With HSE06@PBE, we obtain for Sr2WO5 (C2/m) a calculated lowest direct bandgap of 4.546 eV. Experiment gives Sr2WO5 (Pna21) a band gap of 4.0 eV (powder, UV-vis diffuse reflectance).
With DFT (PBE), we obtain for LiOsO3 (R-3c, rhombohedral) (under biaxial strain of +1.5% in the (0001) plane) an electronic density of states near the Fermi level (within about 0.2 eV) of 0.536 states/eV per atom, a strain energy Es of 3.597 meV/atom and an average of the two in-plane principal stresses (tension taken as positive) of 4.077 GPa.
With DFT (PBEsol), we obtain for ordered In0.5Ga0.5As (P3m1, trigonal) a mean atomic volume of 25.5 Å³ per atom.
With revTPSS, we obtain for BaAl2ZrO6 (I-42m) a mean atomic volume of 10.8 Å³ per atom.
With DFT (PBEsol), we obtain for GdSn3 (P4/mmm) an enthalpy of formation of -0.58 eV per atom. In experiments on GdSn3 (AuCu3 type, Pm-3m), the formation enthalpy is -49.65 kcal/mol.
Calculations on IrCu (P63/mmc) with SevenNet-l3i5 (machine-learned potential) yield an enthalpy of formation of 0.13 eV per atom.
With revPBE, we obtain for half-Heusler HfNiSn (F-43m, cubic) a calculated lowest direct bandgap of 1.163 eV.
Calculations on TiTaWSi6 (P2) with DFT (PBEsol) yield a mean atomic volume of 13.8 Å³ per atom.
Calculations on Al3AsSb2 (P-4m2) (+2.25% uniaxial strain along [001], other dimensions held) with DFT (PBE) yield a directional harmonic mean hole mass ⟨1/mh*⟩⁻¹ of 0.158 m₀, a strain energy Es of 3.533 meV/atom and a uniaxial stress σ (positive in tension) of 1.830 GPa.
With LAK, we obtain for ordered NaTa0.5Nb0.5O3 (Pmm2, orthorhombic) (under an applied pressure of 9 GPa) (remark: doubtful) an electron effective mass of 0.48 m₀.
Calculations on ordered Mg0.5Cd0.25Zn0.25O (P4/mmm, tetragonal) (under an applied pressure of 12 GPa) with DFT (PBEsol) yield a relative volume change of -6.264 %.
With vdW-DF2, we obtain for wurtzite GaN (P6_3mc, hexagonal) (under biaxial strain of -0.75% in the (0001) plane) a mean atomic volume of 12.4 Å³ per atom. In the lab, unstrained GaN (P63mc) shows a volume of 11.52 Å³/atom (diffraction).
With DFT (PBEsol), we obtain for GeSb2Te4 (I-4m2) an enthalpy of formation of 0.00 eV per atom. Experiment gives GeSb2Te4 (layered tetradymite-like, R-3m) a formation enthalpy of -79.14 kJ/mol (298 K, silver-saturated, extrapolated from 455-505 K, EMF of galvanic cells).
Calculations on ordered Mg0.5Zn0.5F2 (P-42_1m, tetragonal) (under biaxial strain of +2% in the (001) plane) with hybrid DFT (HSE06) yield a calculated lowest direct bandgap of 7.329 eV.
With DFT (PBEsol), we obtain for Na2SiO3 (Cmc21) (-2.4% biaxial strain in the (010) plane) (remark: doubtful) a directional harmonic mean hole mass ⟨1/mh*⟩⁻¹ of 3.128 m₀.
Calculations on ordered TiTa0.5Nb0.5N2 (R3m, rhombohedral) with PET-OMAD-S (machine-learned potential) yield an elastic stiffness constant C44 of 197.2 GPa, a Poisson's ratio from the Hill-averaged bulk and shear moduli of 0.284, a polycrystalline longitudinal elastic wave velocity vl of 7.297 km/s, a polycrystalline transverse sound velocity of 4.010 km/s and a θD from elastic constants of 619.7 K.
With DFT-LDA, we obtain for SnSi3C4 (P-43m) (-0.5% uniaxial strain along [111]) a mean atomic volume of 11.2 Å³ per atom.
Calculations on WS3 (P4/nmm, tetragonal) with DFT (PBE) yield a density ρ of 3.518 g/cm³, a mean NN distance of 2.227 Å, an a of 6.368 Å and a S-site bond distance averaged over the first neighbor shell of 2.287 Å.
Calculations on AgGaOSe (R3m, rhombohedral) with DFT (PBEsol) yield an a of 3.320 Å, a c lattice constant of 19.24 Å, a density ρ of 7.396 g/cm³ and a mean NN distance of 2.369 Å.
Calculations on L21 Cu2CoSn (under an applied pressure of 2 GPa) with LDA (VWN) yield an electronic density of states near the Fermi level (within about 0.2 eV) of 0.819 states/eV per atom, a Fermi velocity averaged over the Fermi surface of 3.830 10⁵ m/s, a spin polarization near EF of -37.94 % and a maximum local spin moment of 0.698 μ_B.
Calculations on ScAl3N4 (C2/m) (on the lattice of GaAl3N4) with DFT (PBEsol) yield a directional harmonic mean hole mass ⟨1/mh*⟩⁻¹ of 0.466 m₀.
Calculations on Cu (Fm-3m, cubic) (under uniaxial strain of -0.8% in the [110] direction) with DFT (PBE) yield a mean atomic volume of 12.0 Å³ per atom. As measured, unstrained Cu (Fm-3m) has a volume of 11.83 Å³/atom (diffraction).
With PET-OMat-S (machine-learned potential), we obtain for C40 WSi2 an elastic stiffness constant C44 of 121.8 GPa.
With GFN1-xTB (tight binding), we obtain for 8H-SiC (P63mc) (+2% biaxial strain in the (0001) plane) a calculated lowest direct bandgap of 2.836 eV. In experiments on unstrained SiC (cubic, F-43m), the smallest direct gap is 6.0 eV (300 K).
Calculations on ordered Mg0.25Zn0.75Se0.5Te0.5 (Pm, monoclinic) with DFT (PBEsol) yield a mean atomic volume of 26.1 Å³ per atom.
Calculations on YIn2GaO6 (R3, rhombohedral) (uniaxial strain ∥ [1-100]: +2%, transverse dimensions constant) with DFT (PBE) yield a mean NN distance of 2.094 Å, a shortest Ga–X distance (X in the first shell) of 1.982 Å and a d_max from Ga to its first coordination shell of 2.173 Å.
With DFT (PBEsol), we obtain for RbVF3 (Pm-3m, cubic) a magnetic moment per atom of 0.00 μ_B/atom.
With SevenNet-l3i5 (machine-learned potential), we obtain for Sn2GeSiO8 (Pm) a softest optical mode frequency at q = 0 (negative if unstable) of 120.6 1/cm.
With DFT (PBE), we obtain for Sn (Imma, orthorhombic) (under biaxial strain of -3% in the (001) plane) (remark: doubtful) a strain energy Es of 18.89 meV/atom.
With GFN1-xTB (tight binding), we obtain for ordered Sn0.125Si0.875C (P3m1, trigonal) (under uniaxial strain of +3% in the [11-20] direction) a strain energy Es of 10.76 meV/atom and a uniaxial stress σ (positive in tension) of 9.874 GPa.
With DFT (PBEsol), we obtain for EuPdCdHg (F-43m) (on the lattice of EuPdCdZn) a mean NN distance of 2.957 Å and an average of the 8 shortest interatomic distances from the Hg site of 2.957 Å.
With DFT (PBEsol), we obtain for BaLaCo2O6 (P4/mmm) (remark: doubtful) a magnetic moment per atom of 0.43 μ_B/atom. In the lab, it shows a saturation moment per atom of 0.4 μB (5 K, SQUID magnetometry).